{"formula": "RbCsO2Cl", "sg": "No. 8", "xc": "SOGGA", "mean atomic volume [Å³/atom]": 28.4}
{"formula": "CuZn3", "sg": "No. 139", "xc": "HSE06", "calculated bandgap energy [eV]": 0.00}
{"formula": "Al2Zn3S5Se", "sg": "No. 146", "case": "-1.5% biaxial strain parallel to (0001)", "xc": "RS-DDH", "calculated direct gap E_g,dir [eV]": 3.901}
{"formula": "PdAu", "sg": "No. 51", "case": "using the AuAg cell parameters", "xc": "r²SCAN", "avg. NN distance r_NN [Å]": 2.851, "average of the 12 shortest interatomic distances from the Pd site [Å]": 2.908}
{"formula": "BaSiF6", "sg": "No. 225", "case": "(001)-plane biaxial strain: +4.5%, cell clamped out of plane", "xc": "r²SCAN", "frequency of the lowest Γ-point optical mode (negative values denote imaginary frequencies) [1/cm]": 51.11, "average ε_∞": 1.695, "directionally averaged long-wavelength refractive index": 1.302, "extraordinary minus ordinary refractive index": 0.009}
{"formula": "CuRh2Ge", "sg": "No. 225", "xc": "LDA", "mean atomic volume [Å³/atom]": 12.6}
{"formula": "Rb2SeCl4IBr", "sg": "I4mm", "case": "+1.2% biaxial strain in the (110) plane", "xc": "r²SCAN", "remark": "without LO-TO splitting", "highest phonon wavenumber at q = 0 (without LO–TO splitting) [1/cm]": 263}
{"formula": "AgRb2Br3Cl", "sg": "No. 38", "xc": "HSE06", "mean atomic volume [Å³/atom]": 37.9}
{"formula": "Ti2SiGe3", "sg": "No. 156", "xc": "PBEsol", "remark": "without LO-TO splitting", "highest phonon wavenumber at q = 0 (without LO–TO splitting) [1/cm]": 361}
{"formula": "CsH2I", "sg": "No. 59", "case": "+0.8% biaxial strain parallel to (001)", "xc": "PBEsol", "remark": "without LO-TO splitting", "highest phonon wavenumber at q = 0 (without LO–TO splitting) [1/cm]": 4070}
{"formula": "Se2Cl", "sg": "No. 12", "xc": "rVV10", "frequency of the lowest Γ-point optical mode (negative values denote imaginary frequencies) [1/cm]": 42.38}
{"formula": "hexagonal Gd2O3", "case": "-2.4% biaxial strain parallel to (10-10)", "xc": "HSE06", "mean atomic volume [Å³/atom]": 14.0, "experiment": "unstrained Gd2O3 (Ia-3): volume = 15.70 Å³/atom (diffraction)"}
{"formula": "Mg2Zn2SeTe3", "sg": "P-4m2", "xc": "MACE-MPA-0 (machine-learned potential)", "B_0 [GPa]": 42}
{"formula": "Pt4Ir", "sg": "No. 87", "xc": "PBEsol", "frequency of the lowest Γ-point optical mode (negative values denote imaginary frequencies) [1/cm]": 105.4}
{"formula": "NiZrSi2", "sg": "No. 129", "xc": "r²SCAN", "DOS within ~0.2 eV of E_F [states/eV per atom]": 0.593}
{"formula": "NiRuTiW", "sg": "No. 47", "xc": "SCAN", "DOS within ~0.2 eV of E_F [states/eV per atom]": 0.832, "Fermi-surface average of v_F [10⁵ m/s]": 4.497}
{"formula": "La2SeO5", "sg": "No. 39", "case": "pressurized to 4 GPa", "xc": "r²SCAN", "remark": "without LO-TO splitting", "highest phonon wavenumber at q = 0 (without LO–TO splitting) [1/cm]": 832}
{"formula": "Ga2Ni2MgLa", "sg": "No. 164", "xc": "HSEsol", "mean atomic volume [Å³/atom]": 17.6}
{"formula": "NbWO4", "sg": "No. 44", "xc": "HSE06", "calculated bandgap energy [eV]": 0.00}
{"formula": "NiCoTa", "sg": "No. 74", "xc": "r²SCAN", "mean Ni–neighbor distance (6 nearest neighbors) [Å]": 2.357}
{"formula": "Ca3SbBrCl2", "sg": "No. 123", "xc": "r²SCAN", "average ε_∞": 4.267, "directionally averaged long-wavelength refractive index": 2.066}
{"formula": "wurtzite GaN", "case": "+3% shear deformation between [0001] and [1-100]", "xc": "PET-OMat-S (machine-learned potential)", "energy difference ΔE with respect to the unstrained lattice [meV/atom]": 3.342, "shear stress [GPa]": 2.971}
{"formula": "ZnPtMg", "sg": "No. 6", "xc": "PET-MAD-S 1.6 (machine-learned potential)", "remark": "without LO-TO splitting", "highest phonon wavenumber at q = 0 (without LO–TO splitting) [1/cm]": 320}
{"formula": "SnSiO4", "sg": "No. 82", "xc": "LDA", "remark": "doubtful: it includes the strain energy of another functional's geometry", "ΔH_f [eV/atom]": -2.27}